Compound  Symmetry  System  measured  Functional  Remark  Volume [Å^3/atom]
Pb2BiNbO6  Amm2  -  -  AM05  -  17
Mo2SbS2  P21/m  -1% uniaxial strain along [001]  unstrained Mo2SbS2 (P21/m): volume 18.68 Å³/atom (diffraction)  PET-OMAD-S (machine-learned potential)  -  18
antiperovskite Mn3GaC  -  -  volume 11.83 Å³/atom (diffraction)  DFT (PBEsol)  -  11
Hf3ZrO8  P-4m2  pressure: 12 GPa  -  DFT (PBE)  -  11
HfTe2  P-3m1  -  -  DFT-LDA  -  28
rhodochrosite (MnCO3)  R-3c  -  volume 10.32 Å³/atom (diffraction)  SCAN  not the ground state  10
CrFe2  Fmmm  +0.5% biaxial strain in the (001) plane  -  SevenNet-l3i5 (machine-learned potential)  doubtful: it relaxed to a cell whose proportions differ from the given one's by over 8%  11
Ca3SiO  Pm-3m  -  Ca3SiO (Pnma): volume 20.98 Å³/atom (diffraction)  DFT (PBEsol)  -  20